Calculated properties

When undoped Sb2Te3 (R-3m) is measured, the band gap is 0.3 eV (300 K). We ran PBE+D3 on a neutral vacant tellurium site (3-fold site) in rhombohedral antimony telluride (under +2% of biaxial strain in the (0001) plane, 35-atom cell) and found that its calculated maximum gap around the Fermi energy is 0.222 eV and its calculated energy of the lowest unoccupied state relative to the highest occupied state is 0.110 eV.

When SiC7 (space group P-42m, tetragonal) (under -1% of biaxial strain in the (001) plane) is calculated with HSE06@PBE, the calculated maximum gap around the Fermi energy is 3.637 eV and the calculated energy of the lowest unoccupied state relative to the highest occupied state is 3.637 eV.

Experiment gives SnS1.25Se0.75 (alloy, P-3m1) an optical gap of 1.71 eV (300 K, piezoreflectance). When ordered SnS1.25Se0.75 (space group Pm, monoclinic) is calculated with PBE+D3(BJ), the calculated maximum gap around the Fermi energy is 0.444 eV and the calculated energy of the lowest unoccupied state relative to the highest occupied state is 0.444 eV.

We ran mBJ on In substituting for Si (site 4 of 5) in GeSi5N8 (space group Pm) (1 in 10) and found that its calculated maximum gap around the Fermi energy is 4.241 eV and its calculated energy of the lowest unoccupied state relative to the highest occupied state is 0.038 eV.

In the lab, AlP (F-43m) shows a band gap of 2.45 eV (300 K, indirect). We ran HSE06 on wurtzite AlP (space group P63mc) and found that its calculated maximum gap around the Fermi energy is 2.750 eV and its calculated energy of the lowest unoccupied state relative to the highest occupied state is 2.750 eV.

We ran PBE on HfWO5 (space group Pmma, orthorhombic) and found that its calculated maximum gap around the Fermi energy is 0.220 eV and its calculated energy of the lowest unoccupied state relative to the highest occupied state is 0.220 eV.

We ran HSE06@PBE on HfSi2N4 (space group Cc, monoclinic) and found that its calculated maximum gap around the Fermi energy is 3.143 eV and its calculated energy of the lowest unoccupied state relative to the highest occupied state is 3.143 eV.

As measured, undoped SiC (2H, P63mc) has a band gap of 3.2 eV. When a neutral C vacancy in 2H-SiC (space group P63mc) (36-atom cell) is calculated with SCAN, the calculated maximum gap around the Fermi energy is 1.670 eV and the calculated energy of the lowest unoccupied state relative to the highest occupied state is 0.000 eV.

In experiments on undoped RbBr (rocksalt, Fm-3m), the band gap is 7.4 eV. We ran HSE06+D3(BJ) on a sulfur substitutional on bromine in rocksalt rubidium bromide (space group Fm-3m, cubic) (6.25% S) and found that its calculated maximum gap around the Fermi energy is 2.625 eV, its calculated energy of the lowest unoccupied state relative to the highest occupied state is 1.954 eV, its total spin moment per cell is 1 μ_B and its largest on-site spin moment is 0.508 μ_B.

We ran HSE06@PBE on In3GaP2As2 (space group Amm2, orthorhombic) and found that its calculated maximum gap around the Fermi energy is 0.763 eV and its calculated energy of the lowest unoccupied state relative to the highest occupied state is 0.763 eV.

When a germanium substitutional on cobalt in O3-lithium cobalt oxide (1 in 7) is calculated with RPBE, the calculated maximum gap around the Fermi energy is 1.027 eV and the calculated energy of the lowest unoccupied state relative to the highest occupied state is 0.000 eV.

We ran mBJ on GeSi2O6 (space group C2) and found that its calculated maximum gap around the Fermi energy is 6.834 eV and its calculated energy of the lowest unoccupied state relative to the highest occupied state is 6.834 eV.

As measured, undoped GaP0.5As0.5 (alloy, F-43m) has a band gap of 2.0 eV (300 K). We ran PBEsol on a neutral arsenic antisite on the phosphorus site in CuPt-ordered GaP0.5As0.5 (28-atom cell) and found that its calculated maximum gap around the Fermi energy is 0.887 eV and its calculated energy of the lowest unoccupied state relative to the highest occupied state is 0.887 eV.

We ran PBE on ordered Sb2Se0.5Te2.5 (space group P1, triclinic) and found that its calculated maximum gap around the Fermi energy is 0.274 eV and its calculated energy of the lowest unoccupied state relative to the highest occupied state is 0.274 eV.

When Al substituting for Si (site 1 of 2) in Sn2Si3Ge5 (space group C2) (1 in 9) is calculated with r2SCAN, the calculated maximum gap around the Fermi energy is 0.723 eV and the calculated energy of the lowest unoccupied state relative to the highest occupied state is 0.000 eV.

When K4ZnP2 (space group R-3m) (under +1% of biaxial strain in the (0001) plane) is calculated with PBE0, the calculated maximum gap around the Fermi energy is 2.450 eV and the calculated energy of the lowest unoccupied state relative to the highest occupied state is 2.450 eV.

When a neutral H interstitial in MgNiO2 (space group R-3m) (28-atom cell) is calculated with PBE0, the calculated maximum gap around the Fermi energy is 3.820 eV, the calculated energy of the lowest unoccupied state relative to the highest occupied state is 3.820 eV, the total spin moment per cell is 13 μ_B and the largest on-site spin moment is 1.699 μ_B.

We ran HSE06 on Al2B12CN13 (space group P1, triclinic) (middle pair) and found that its calculated maximum gap around the Fermi energy is 3.711 eV and its calculated energy of the lowest unoccupied state relative to the highest occupied state is 0.948 eV.

We ran r2SCAN on a neutral vacant cesium site in cesium hexachlororhenate (space group Fm-3m, cubic) (36-atom cell) and found that its calculated maximum gap around the Fermi energy is 1.668 eV and its calculated energy of the lowest unoccupied state relative to the highest occupied state is 0.000 eV.

We ran PBEsol on a zinc substitutional on indium in YSc2InN4 (space group I-4m2, tetragonal) (under -0.75% of biaxial strain in the (001) plane, 1 in 5) and found that its calculated maximum gap around the Fermi energy is 0.681 eV and its calculated energy of the lowest unoccupied state relative to the highest occupied state is 0.000 eV.

We ran LDA on SnGeSe2 (space group Pmn21) (remark: doubtful) and found that its calculated maximum gap around the Fermi energy is 0.466 eV and its calculated energy of the lowest unoccupied state relative to the highest occupied state is 0.466 eV.

When a tin substitutional on antimony in a sheet of Bi2Sb2SeTe5 (1 in 4) is calculated with HSE06 (remark: doubtful), the calculated maximum gap around the Fermi energy is 0.652 eV, the total spin moment per cell is 0.000 μ_B and the largest on-site spin moment is 0.000 μ_B.

When Cd0.5Zn0.5S0.5Se0.5 (wurtzite, P63mc) is measured, the band gap is 2.45 eV (film, 300 K, optical transmission). When a neutral vacant sulfur site in CdZnSSe (space group R3m, rhombohedral) (28-atom cell) is calculated with HSE06@PBE, the calculated maximum gap around the Fermi energy is 2.659 eV and the calculated energy of the lowest unoccupied state relative to the highest occupied state is 2.659 eV.

When AlB2N3 (space group Imm2, orthorhombic) is calculated with PBE+D2, the calculated maximum gap around the Fermi energy is 3.094 eV and the calculated energy of the lowest unoccupied state relative to the highest occupied state is 3.094 eV.